Calculated properties

As1 Ba1 F1 Zn1 (P4/nmm)
functional: r²SCAN
average volume per atom: 21.4 Å^3/atom

Mg3 O8 (R-3m)
functional: r²SCAN
remark: the magnetic order is undecided
maximum local magnetic moment: 0.25 μB
magnetisation μ_0M: 0.00 T
energy advantage of parallel spin alignment over the best alternative arrangement: 0.0 meV per magnetic atom

F12 Pd4 Rb3 (P4/mmm)
functional: PBEsol
maximum local magnetic moment: 0.49 μB
magnetisation μ_0M: 0.00 T
absolute DOS spin polarization at E_F: 0.0 %
energy advantage of parallel spin alignment over the best alternative arrangement: -10 meV per magnetic atom

Cs3Si5H (P63/mmc)
functional: G0W0 from r²SCAN
calculated minimum direct gap minus fundamental gap from G0W0, excluding exciton binding: 0.09 eV

K4Sn (Im-3m)
functional: r²SCAN+rVV10
calculated E_gap: 0.00 eV

double half-Heusler Ti2FeNiSb2
functional: PBE
average volume per atom: 17.3 Å^3/atom

beryllium oxide (Pnnm)
functional: r²SCAN
density: 3.00 g/cm³
E_coh: 6.29 eV/atom
experiment: BeO (P63mc): cohesive energy = 1183.1 kJ/mol (298 K, enthalpy of atomisation at 298.15 K); BeO (α, P63mc): density = 3.01 g/cm³

As1 B2 Ru1 Ti4 (I4/mcm), compare: mixture
functional: BEEF-vdW against the same mixture
E(compound) − E(competing-phase mixture) in BEEF-vdW: 53 meV/atom

Cu1 Ga2 Li1 Se4 (Pc)
functional: r²SCAN+rVV10
average volume per atom: 22.2 Å^3/atom

Cl6 Cs2 Mn1 Pd1 (P4/mmm)
functional: r²SCAN+U
net spin moment: 0.00 μB per atom

As2 Mn1 O4 (P21)
functional: r²SCAN+U
ferromagnetic stabilization energy at fixed geometry: -51.8 meV per magnetic atom
change in the magnetic energy difference (antiparallel minus parallel) per 1% volume increase: 1.51 meV per magnetic atom
FM/AFM ratio of local magnetic moment magnitudes: 1.01

Ag1 Cs2 I5 Sr2 (P4/mmm)
functional: rev-vdW-DF2
remark: the crystal is unstable
reaction energy for release of solid iodine: 0.65 eV per I atom

grumiplucite (Bi2HgS4)
functional: r²SCAN+rVV10
average volume per atom: 25.3 Å^3/atom
experiment: volume = 25.32 Å³/atom (diffraction)

V2ON (R-3m)
functional: PBE
ΔE_f: -1.37 eV/atom

Ir1 Mg1 O6 Sr2 (C2/m)
functional: r²SCAN
ΔE_f: -2.32 eV/atom

mercurous sulfate (P2/c)
functional: HSE06
calculated smallest valence-to-conduction band separation at the same k-point: 4.25 eV
calculated E_g^SOC: 3.45 eV
density: 6.66 g/cm³
E_hull (compound itself excluded from the hull): -91 meV/atom